Ga2NAs in Pmn21; PBEsol+D3(BJ); calculated band gap: 0.00 eV
ordered Hf0.75Ti0.25N in I4/mmm, neutral C_i, 32-atom cell, from the pure elements; GGA-PBE; formation energy: 4.21 eV
Ca3Hg3As2P in P3, Ge substituting for As (next to 6 Ca and 3 Hg), 1 in 6; GGA-PBE; lattice constant a: 7.682 Å; lattice constant c: 4.292 Å; mean distance from the doped site to its 9 nearest neighbours: 3.083 Å; change in volume per atom: -0.003 %
(110) rock-salt CTi surface, 7.7 Å film; LDA; density of states within about 0.2 eV of the Fermi level: 0.450 states/eV per atom
BaSrTi2O6 in Cm, neutral Ti vacancy (site 1 of 2), 30-atom cell; r²SCAN; net spin moment of the cell: 4 μB; largest spin moment on one atom: 0.641 μB
CrGeTe3, Ga_Cr in a sheet, 1 in 6; rSCAN; ionization potential: 5.23 eV
NbSi4Ti3 in Pmmm, neutral Va_Si (site 1 of 2), under +1% of biaxial strain in the (001) plane (on the ordered crystal's own axes), 32-atom cell; GGA-PBEsol; mean outward shift of the defect site's first shell of neighbours: -0.026 Å; largest shift of a host atom: 0.098 Å
Ga2Y in P6/mmm, Cd_Ga, 1 in 16; GGA-PBEsol; lattice constant a: 4.343 Å; lattice constant c: 3.669 Å; mean distance from the doped site to its 3 nearest neighbours: 2.552 Å; change in volume per atom: -1.894 %
LaLuO7Zr2 in Imma; GGA-PBEsol (remark: doubtful); hole mass (harmonic mean over directions): 1.367 m_e
(001) BFe surface in Pnma, 7.9 Å film; GGA-PBEsol; surface energy: 3.30 J/m²
ordered Ta0.25Nb0.75As0.25P0.75 in Cm, O_P (site 3 of 3), 1 in 9; GGA-PBE; density of states within about 0.4 eV of the Fermi level: 0.267 states/eV per atom
AgAl2CuO4 in P-6m2; SevenNet-l3i5 (machine-learned potential) (remark: without LO-TO splitting); highest zone-center phonon frequency: 729 cm⁻¹
Na2SO4 in Cmcm; HSE06@PBE; calculated widest gap near the Fermi level: 6.997 eV; calculated gap between filled and empty levels: 6.997 eV
CaCdO4Zn2 in Amm2; MACE-MPA-0 (machine-learned potential); formation energy: -1.77 eV per atom
ordered Ge0.5Si2.5N4 in Pm, O_N (site 1 of 8), 1 in 24; r²SCAN+D3(BJ); calculated widest gap near the Fermi level: 4.521 eV; calculated gap between filled and empty levels: 0.000 eV
ordered Hf0.5Ti0.5O2 in Pmma, Pd_Ti, 1 in 4; r²SCAN; substitution energy: 9.56 eV
(100) Ag2GeS3 surface in Cmc2_1, 5.8 Å film; LAK; electron affinity: 3.83 eV
SrGa2 in P6/mmm, neutral O interstitial, 24-atom cell; GGA-PBE; density of states within about 0.4 eV of the Fermi level: 0.396 states/eV per atom
SSeTi in R3m, 2D form, 2 layers; LDA; calculated smallest direct gap: 0.679 eV
ordered Ni2Ge0.5Si0.5 in Pmn2_1; LDA (remark: doubtful: it includes the strain energy of another functional's geometry); formation energy: -0.50 eV per atom
(10-10) AlN surface, 10.8 Å film; PBEsol+D3(BJ); electron affinity: 3.06 eV [measured: AlN (wurtzite, P63mc): electron affinity 1.9 eV (298 K)]
8H-SZn, Se_S (site 2 of 4), 1 in 24; GGA-PBE; lattice constant a: 3.854 Å; lattice constant c: 25.20 Å; mean distance from the doped site to its 4 nearest neighbours: 2.447 Å; change in volume per atom: 0.651 %
ordered Sn0.5Ge0.5S0.5Se1.5 in P3m1, P_Se (site 3 of 3), 1 in 12; r²SCAN+rVV10; net spin moment of the cell: 1 μB; largest spin moment on one atom: 0.287 μB
Cs2NbSbO6 in Fm-3m; r²SCAN; mean electron effective mass: 0.32 electron masses
alpha-N4Si3 in P31c; r²SCAN (remark: doubtful); formation energy: -1.33 eV per atom [measured: formation enthalpy -828.7 kJ/mol (powder, 298.15 K, fluorine combustion calorimetry)]
HfO2, (100) thin film, about 9 Å thick, with Zr for the outermost Hf; HSE; electron affinity: 1.49 eV
B3Ga2N2P3 in Cm; LDA; mean distance from Ga to its 3 nearest neighbours: 2.163 Å
Lu3N5Sc2 in R-3m; rev-vdW-DF2; formation energy: -2.11 eV per atom
ordered Al0.5Ga0.5Cl3 in C2; PBE+D3(BJ) (remark: doubtful); mean electron effective mass: 1.02 electron masses
C40 TaSi2 in P6422; GGA-PBEsol; volume: 14.3 Å³ per atom [measured: volume 14.47 Å³/atom (diffraction)]
S4TaW, 2D form; GGA-PBEsol; work function: 5.85 eV
monoclinic BaBiO3 in C2/m, N_O (3-fold site), 8.33% N; GGA-PBEsol; density of states within about 0.4 eV of the Fermi level: 0.136 states/eV per atom